When ordered AgI0.5Br0.5 [R-3m] is calculated with r²SCAN+rVV10, the volume is 25.8 Å³ per atom. When GaAlS3 [R-3m] is calculated with r²SCAN+D4, the volume is 19.9 Å³ per atom. We ran r²SCAN+rVV10 on PbZn4Sn3O12 [P1] and found that its volume is 11.4 Å³ per atom. When Ba2CeAs2H2 [R-3m] is calculated with r²SCAN+rVV10, the volume is 26.3 Å³ per atom. When scheelite-type SrMoO4 [I41/a] is calculated with r2SCAN, the volume is 14.6 Å³ per atom. Measurements on it find a volume of 14.64 Å³/atom (298 K, diffraction). When β-strontium monoaluminate [P6322] is calculated with r2SCAN, the volume is 14.0 Å³ per atom. In experiments on SrAl2O4 (P21), the volume is 13.71 Å³/atom (diffraction). We ran PBE on L10 PdHg and found that its volume is 18.0 Å³ per atom. In the lab, it shows a volume of 16.95 Å³/atom (diffraction). When Sr2Ni3 [P-3m1] is calculated with PBE, the volume is 25.5 Å³ per atom. We ran r²SCAN+rVV10 on BeIn2S4 [P21/m] and found that its volume is 21.1 Å³ per atom. We ran r²SCAN+rVV10 on Ba2InN [P21/m] and found that its volume is 28.9 Å³ per atom. When Er5Pt3 [I4/mcm] is calculated with r2SCAN, the volume is 22.7 Å³ per atom. When ThCuPO [P4/nmm] is calculated with r²SCAN+rVV10, the volume is 15.6 Å³ per atom.